Simulation summary

compound	space group	theory	volume [Å³ per atom]	expt.
tetragonal CoO (cobalt monoxide)	P4_2/mmc	GGA-PBEsol	9.2	CoO (Fm-3m): volume = 9.65 Å³/atom (diffraction)